| Formula | Space group | Case | Functional | Remark | Magnetic moment [μB per atom] | measured |
|---|---|---|---|---|---|---|
| (110) Co2FeNi surface | P4/mmm | 5.2 Å thick film | DFT-PBEsol | - | 1.73 | - |
| Fe2SeTe | Pmmn | (100) surface, 5.8 Å film | DFT-PBEsol | - | 0.79 | - |
| Ni5Pd | - | (100)-oriented slab, ~8 Å slab cut parallel to {110} of the cubic parent structure, with Co occupying the outermost Ni sites | DFT (r2SCAN) | - | 1.10 | - |
| VSe2 | P-3m1 | sheet, 3 layers | PBE+D3(BJ) | not the ground state; doubtful | 0.10 | - |
| Co3Pt | Pm-3m | (111) surface, 8.3 Å film | DFT-PBEsol | - | 1.43 | - |
| (110) D03 trimanganese silicide surface | - | 8.0 Å thick film | DFT-PBE | - | 0.93 | - |
| L12 FePd3 | Pm-3m | - | DFT (r2SCAN) | - | 1.11 | saturation moment per atom 1 μB (Cu3Au type, approximate value) |
| (0001) Mn3Sn surface | P63/mmc | 8.6 Å thick film | DFT-PBE | - | 1.72 | - |
| iron palladium | R-3m | - | DFT-PBEsol | - | 1.59 | FePd (alloy, Fm-3m): saturation moment per atom 1.685 μB (magnetic induction) |
| (110) B2 CoFe surface | - | 6.0 Å thick film | DFT-PBE | - | 2.28 | - |
| (010) Mn3S2Se surface | Immm | 7.3 Å thick film | revPBE | - | 1.87 | - |
| (100) AlMnY surface | P4/nmm | 10.5 Å thick film | DFT (LDA) | - | 0.80 | - |